We ran r2SCAN meta-GGA on SrCaZr3O8 (Cm) and found that its volume is 15 Å³ per atom.
We ran GGA-PBEsol on Pt3Pb7 (Im-3m) and found that its volume is 25 Å³ per atom.
When unstrained SnS (Pnma) is measured, the volume is 24.19 Å³/atom (diffraction). We ran vdW-DF3-opt1 on SnS (No. 44) (-1% uniaxial strain along [001]) and found that its volume is 24 Å³ per atom.
We ran r2SCAN meta-GGA on NbTaGe (No. 139) and found that its volume is 17 Å³ per atom.
We ran GGA-PBEsol on Ti₂FeIrCo₂Al₂ (No. 115) and found that its volume is 12 Å³ per atom.
When AuSi₄Sb₂ (No. 12) (+1% biaxial strain in the (001) plane) is calculated with HISS, the volume is 22 Å³ per atom.
When ZrSeTe (No. 156) is calculated with rev-vdW-DF2, the volume is 27 Å³ per atom.
We ran optB86b-vdW on MgLa₃O (No. 47) and found that its volume is 27 Å³ per atom.
When Co₂Pd₃ (No. 12) is calculated with GGA-PBEsol, the volume is 13 Å³ per atom.
We ran MACE-MPA-0 (machine-learned potential) on Sr₂ErPt₄Si₃ (No. 115) and found that its volume is 20 Å³ per atom.
We ran GGA-PBEsol on TaNbPd₆ (No. 187) (-2% biaxial strain in the (11-20) plane) and found that its volume is 15 Å³ per atom.
Experiment gives TaSe2 (P63/mmc) at ambient pressure a volume of 21.75 Å³/atom (diffraction). We ran rVV10 on 3R-TaSe₂ (at 4 GPa) and found that its volume is 21 Å³ per atom.